compound; symmetry; system; lab value; functional; remark; result
CoMnB2; Pmc2_1; -; -; GGA-PBEsol; -; average distance between Mn and its 7 nearest neighbours 2.129 Å
GeSiN2O; -; film with its surfaces parallel to the (100) planes, about 10 Å thick, orientation given in the ordered crystal's axes, with antimony in place of the outermost nitrogen; -; GGA-PBE; -; calculated band gap 1.14 eV
W3NbS7Se; P3m1; neutral S vacancy (site 4 of 7), calculated in a cell of 36 atoms; -; GFN1-xTB (tight binding); -; density of electronic states g(E) within roughly 0.4 eV on either side of the Fermi level 0.293 states/eV per atom
ZrHfSe4; R-3m; -; -; PET-OMat-S (machine-learned potential); -; V/N 22.3 Å³ per atom
Al2Ti; -; film with its surfaces parallel to the (010) planes, ~12 Å thick, outermost Al replaced by Ni; -; GGA-PBEsol; -; calculated band gap 0.00 eV
Mo3VTe4S4; Pm; -; -; r2SCAN+D3(BJ); -; calculated band gap 0.00 eV
lithium thiophosphate; Fmm2; Si atom occupying a P lattice site, -0.75% biaxial strain in the (110) plane (indexed on the ordered cell), 1 in 4; -; GGA-PBE; doubtful: the moment doesn't fit the electron count, so bands are partly filled on this k-mesh; "net μ_spin per cell 0.750 μB; largest atomic spin magnetic moment 0.067 μB"
Ga5P4As; R3m; (11-20) surface, 7.9 Å film; -; r²SCAN; -; ionization potential (IP) 5.53 eV
WSSe; P-3m1; sheet, 4 layers; WSSe (P3m1): optical gap = 1.89 eV (film, 1 layer, 4 K, reflectance contrast and photoluminescence); MS2; -; calculated band gap 0.94 eV
Zr2SSe3; Cm; free-standing 2D crystal, thickness 1 layer; -; r2SCAN+D3(BJ); -; electron band mass 0.43 m_0
CaSr2O3; P-3m1; H atom occupying an O lattice site (next to 3 Ca and 3 Sr), -2.4% (0001) biaxial strain ({111} of the parent cubic lattice), 1 out of 12 replaced; -; GGA-PBE; doubtful; "net μ_spin per cell 0.374 μB; largest atomic spin magnetic moment 0.019 μB"
copper; -; (110) facet, t_film = 3.8 Å; -; GGA-PBEsol; doubtful; density of electronic states g(E) within roughly 0.2 eV on either side of the Fermi level 0.362 states/eV per atom
SnWTe2Se2; P-1; -; -; r²SCAN; -; "volumetric mass density 6.745 g cm⁻³; average distance from each atom to its closest neighbor 2.644 Å; cell parameter a 7.139 Å; cell length b 7.862 Å; cell length c 8.026 Å; average distance between Te and its 3 nearest neighbours 2.865 Å"
β-gallium selenide; P6_3/mmc; free-standing 2D crystal, 2-layer stack; -; PBE+D3(BJ); -; energy of cleavage 0.30 J/m²
galena (lead sulfide); Fm-3m; neutral Pb vacancy, S-rich case, periodic cell with 32 atoms; -; PET-OMat-S (machine-learned potential); -; defect formation energy 1.01 eV
NbWMo2S8; Pmm2; Br substituting for S (next to 1 Mo and 2 Nb), 1 in 16; -; vdW-DF-C09; -; density of electronic states g(E) within roughly 0.4 eV on either side of the Fermi level 0.196 states/eV per atom
GeSi3O8; Cmmm; neutral O vacancy (site 3 of 3), 24-atom cell, from the pure elements; -; optB86b-vdW; doubtful: it includes the strain energy of another functional's geometry; defect formation energy 5.03 eV
titanium; P6/mmm; (0001) facet, t_film = 3.7 Å; Ti (P63/mmc): work function = 4.6 eV ((0001) face); GGA-PBEsol; -; work function φ 3.33 eV
silica; P1; B atom occupying a Si lattice site (site 2 of 4), 1 out of 8; -; GGA-PBE; -; "net μ_spin per cell 1 μB; largest atomic spin magnetic moment 0.232 μB"
Y3Au3Se4S2; R3; -; -; GGA-PBEsol; doubtful: it includes the strain energy of another functional's geometry; mixing enthalpy with respect to P3m1 AuYS2 and P3m1 AuYSe2 -36.86 meV per atom
AuLiI4; P2_1/c; free-standing 2D crystal, 2-layer stack; -; HSE06@PBE; -; CBM depth below vacuum 5.30 eV
Ni2GaAl2; P3m1; -; -; LDA; -; "density of electronic states g(E) within roughly 0.2 eV on either side of the Fermi level 0.260 states/eV per atom; G_Hill 93.05 GPa; VRH Young's modulus 233.2 GPa; single-crystal elastic constant C11 274.0 GPa; single-crystal elastic constant C12 104.8 GPa; single-crystal elastic constant C13 78.82 GPa"
Si5C3Ge2; C2; neutral C-on-Ge antisite, 30-atom cell, from the pure elements; -; LDA; doubtful: it includes the strain energy of another functional's geometry; defect formation energy 0.60 eV
Al6O; R-3m; -; -; r²SCAN; -; formation energy -0.52 eV/atom